First-principles data

At the WC level, half-Heusler FeTaSb ((001) in-plane biaxial strain of +1%, no out-of-plane cell relaxation) shows a calculated smallest direct gap of 1.465 eV.
At the DFT-PBE level, SnMgO2 (#99) shows a calculated smallest direct gap of 1.940 eV.
At the HSEsol level, HgSrPI (#25) shows a calculated smallest direct gap of 1.588 eV.
According to PBE0@PBE, zirconium(IV) oxide (#60) has a calculated smallest direct gap of 6.554 eV. As measured, ZrO2 (monoclinic, P21/c) has a smallest direct gap of 5.3 eV (electron energy loss spectroscopy).
At the GLLB-SC level, Al3YN4 (#65) (biaxial ε_∥ = +1.5%, (001) plane) shows a calculated smallest direct gap of 3.694 eV.
According to DFT-r2SCAN, a two-dimensional crystal of HfSSe (biaxial in-plane strain ε = -1%) has a calculated smallest direct gap of 1.937 eV.
At the mBJ level, beta-stannous sulfide (ε_[001] = -2.4%, uniaxial) shows a calculated smallest direct gap of 0.959 eV. In experiments on unstrained SnS (orthorhombic puckered-layer (Pmcn), Pnma), the smallest direct gap is 1.28 eV (300 K, polarized reflection/transmission).
According to PBE+D3(BJ), rhombohedral KO3I (#160) has a calculated smallest direct gap of 2.196 eV. When KO3I (P1) is measured, the optical gap is 4.02 eV (single crystal, 298 K, optical absorption edge).
According to HSE03, TiCO4 (#186) has a calculated smallest direct gap of 4.918 eV.
At the HSEsol level, ordered Pb2SnS2Te0.5Se0.5 (#38) shows a calculated smallest direct gap of 1.180 eV.
According to PBE0, MgBe3O4 (#121) ((100) in-plane biaxial strain of -1.5%, no out-of-plane cell relaxation) has a calculated smallest direct gap of 8.702 eV.
At the PBE+D3 level, Zn5CdS6 (#156) shows a calculated smallest direct gap of 1.662 eV.
At the DFT-HSE06 level, a sheet of PbO shows a calculated smallest direct gap of 3.665 eV.
According to DFT-PBEsol, TaScSr2O6 (#123) has a calculated smallest direct gap of 1.397 eV.
At the PBE0@PBE level, Ga6P2As3Sb (#8) (+4.5% shear deformation between [100] and [010]) (remark: doubtful: a single step from semilocal orbitals may not be sound here) shows a calculated smallest direct gap of 1.336 eV.
According to DFT-r2SCAN, SrGeTeO6 (P312) has a calculated smallest direct gap of 4.170 eV.
At the PBE+D3(BJ) level, ordered W0.75Mo0.25S2 (#25) (biaxial ε_∥ = -0.5%, (010) plane) shows a calculated smallest direct gap of 1.388 eV. As measured, W0.75Mo0.25S2 (alloy, P63/mmc) has an optical gap of 1.9 eV (1 layer, reflectance contrast at room temperature).
At the HSE06@PBE level, defect chalcopyrite zinc indium selenide ((001) in-plane biaxial strain of +2%, no out-of-plane cell relaxation) shows a calculated smallest direct gap of 1.683 eV. As measured, unstrained ZnIn2Se4 (thiogallate, I-4) has a smallest direct gap of 1.82 eV (300 K, optical).
At the TPSS level, ordered Ga0.75Al0.25As (#156) (ε_[0001] = +1.5%, uniaxial) shows a calculated smallest direct gap of 0.648 eV. As measured, Ga0.75Al0.25As (alloy, F-43m) has a band gap of 1.81 eV (film, 300 K, direct, reflectivity).
At the PBE0@PBE level, ordered Cd0.5Zn0.5SnO3 (#146) (+4.5% shear deformation between [11-20] and [0001]) shows a calculated smallest direct gap of 3.451 eV.
According to HSEsol, ordered Si0.5Sn0.5 (#44) (biaxial ε_∥ = +2.4%, (001) plane) has a calculated smallest direct gap of 0.181 eV.
At the SCAN level, caesium bromide (#221) (in the TlBr lattice) shows a calculated smallest direct gap of 4.958 eV. Experimentally, unstrained CsBr (CsCl type, Pm-3m) has a band gap of 7.3 eV (mostly low-temperature values).
According to PBE0@PBE, cubic tungstia (biaxial ε_∥ = +3%, (001) plane) has a calculated smallest direct gap of 3.574 eV. When unstrained WO3 (P21/c) is measured, the smallest direct gap is 3.5 eV (direct optical gap, photoelectrochemical).
According to DFT-PBE, Tl2As2SnS6 (P-3) (+1% uniaxial strain along [0001]) has a calculated smallest direct gap of 1.166 eV. When unstrained Tl2As2SnS6 (P-3) is measured, the band gap is 1.68 eV (powder, diffuse reflectance).
According to HSE06@PBE, ordered Ge0.25Si0.75 (#160) (biaxial ε_∥ = -1.5%, (0001) plane) has a calculated smallest direct gap of 2.020 eV.
At the DFT-PBEsol level, ZrBaTe3 (#62) (remark: doubtful: the gap is so narrow that the bands may be crossed or inverted) shows a calculated smallest direct gap of 0.173 eV.
At the HSE06@PBE level, ZrSnSe4 (P-3m1) shows a calculated smallest direct gap of 1.656 eV.
According to DFT-PBEsol, Cu2CaO4 (#88) has a calculated smallest direct gap of 0.701 eV.
At the HSE06@PBE level, a two-dimensional crystal of Ga6Te3Se2S shows a calculated smallest direct gap of 2.150 eV.
According to GW (G0W0 from PBE), SnPbSSe (#6) ((001) in-plane biaxial strain of -3%, no out-of-plane cell relaxation) has a calculated smallest direct gap of 0.799 eV.
According to GW (G0W0 from PBE), Mg2PI (#156) (in the Mg2PBr lattice) has a calculated smallest direct gap of 3.784 eV.
At the HSE06@PBE level, yttrium orthoniobate (#115) shows a calculated smallest direct gap of 4.239 eV. Experimentally, YNbO4 (monoclinic fergusonite, C2/c) has a band gap of 4.56 eV (powder, 300 K, diffuse reflectance).